Simulation summary

Formula	Space group	Method	Spin contribution to the Ru magnetic moment [μ_B]	measured
orthorhombic Ba4Ru3O10	Cmce	PBE0	1.25	ordered moment = 1 μB (for Ru, roughly, the largest, on the Ru at the trimers' ends)
RuO2	P42/mnm	HSE06+D3	1.05	-